First-principles data

At the PBE level, ordered AlP₀.₆As₀.₄ (No. 160) shows a directionally averaged hole effective mass (harmonic mean) of 0.344 m0, a G_VRH of 43.98 GPa, a Young's modulus (Voigt–Reuss–Hill average) of 110.6 GPa, a C11 of 142.9 GPa and a C12 of 47.11 GPa. According to PBEsol+U, LiMnPO4 (Pnma) (remark: not the ground state) has a directionally averaged hole effective mass (harmonic mean) of 2.304 m0 and a largest local magnetic moment (spin contribution) of 4.673 Bohr magnetons. In the lab, LiMnPO4 (Pnma) shows an ordered moment of 4.29 μB (for Mn). According to PBE, ordered Sn₀.₅Ge₀.₂₅Si₀.₂₅O₂ (No. 47) has a directionally averaged hole effective mass (harmonic mean) of 1.696 m0. At the PBE level, ordered In₀.₂₅Ga₀.₇₅As (No. 160) (on the lattice of InGa3P4) shows a directionally averaged hole effective mass (harmonic mean) of 0.108 m0. At the LDA level, HgAgAsS₃ (No. 9) (-4.5% biaxial strain in the (001) plane, other dimensions held) (remark: doubtful) shows a directionally averaged hole effective mass (harmonic mean) of 0.751 m0. At the PBE level, GaSc₂YN₄ (No. 119) shows a directionally averaged hole effective mass (harmonic mean) of 0.289 m0. At the PBEsol level, ordered Ba₀.₅Sr₀.₅TiO₃ (No. 25) (+2.25% uniaxial strain along [100]) (remark: doubtful) shows a directionally averaged hole effective mass (harmonic mean) of 1.145 m0. According to LAK, alpha-quartz GeO₂ (No. 154) (remark: doubtful) has a directionally averaged hole effective mass (harmonic mean) of 4.883 m0. According to PBEsol, ordered Cd₀.₂Mg₀.₈O (No. 119) (-1.6% biaxial strain in the (001) plane) (remark: doubtful) has a directionally averaged hole effective mass (harmonic mean) of 1.411 m0. According to LDA (VWN), AlLiBr₄ (No. 65) has a directionally averaged hole effective mass (harmonic mean) of 1.035 m0. According to r²SCAN+rVV10, MgGaScO₄ (No. 160) (remark: doubtful) has a directionally averaged hole effective mass (harmonic mean) of 1.469 m0. At the LDA level, GeC (No. 156) (-1.5% biaxial strain in the (0001) plane) shows a directionally averaged hole effective mass (harmonic mean) of 0.495 m0. At the GLLB-SC level, Mg₂PBr (No. 160) (-1% biaxial strain in the (11-20) plane) (remark: doubtful) shows a directionally averaged hole effective mass (harmonic mean) of 0.572 m0. At the PBE level, SnHfZn₂N₄ (No. 7) (+0.75% uniaxial strain along [010]) (remark: doubtful) shows a directionally averaged hole effective mass (harmonic mean) of 1.453 m0. At the PBEsol level, ordered Zr₀.₂₅Ti₀.₇₅O₂ (No. 8) (-1.5% biaxial strain in the (010) plane) shows a directionally averaged hole effective mass (harmonic mean) of 2.442 m0, a strain energy per atom of 5.636 meV atom⁻¹ and a mean biaxial stress (tension positive) of -4.896 GPa. At the LDA level, HgCsSbSe₃ (No. 36) (-2% biaxial strain in the (100) plane) shows a directionally averaged hole effective mass (harmonic mean) of 0.391 m0, a strain energy per atom of 3.277 meV atom⁻¹ and a mean biaxial stress (tension positive) of -0.882 GPa.